With r2SCAN+rVV10, we obtain for BeGeAs2 (space group I-42d) a cell volume per atom of 19.6 Å^3/atom.
Calculations on barium squarate (space group I4/mcm, No. 140) with r²SCAN yield a cell volume per atom of 14.0 Å^3/atom. Experimentally, BaC4O4 (I4/mcm) has a volume of 13.94 Å³/atom (diffraction).
Calculations on Ni$_{16}$HfSi$_{15}$O$_{48}$ (space group P1, No. 1) with r2SCAN+U yield a cell volume per atom of 10.5 Å^3/atom.
With r²SCAN, we obtain for Hf$_3$SiO$_8$ (space group P-43m, No. 215) a cell volume per atom of 10.4 Å^3/atom.
With PBEsol, we obtain for Y5CS4 (space group I4/m) a cell volume per atom of 19.6 Å^3/atom.
With r²SCAN, we obtain for Mn$_5$GeSi$_2$ (space group Cmcm, No. 63) a cell volume per atom of 13.1 Å^3/atom.
With r2SCAN+rVV10, we obtain for TiZn$_4$ (space group R-3m, No. 166) a cell volume per atom of 14.5 Å^3/atom.
With r²SCAN, we obtain for HfZr$_3$O$_8$ (space group P-1, No. 2) a cell volume per atom of 11.7 Å^3/atom.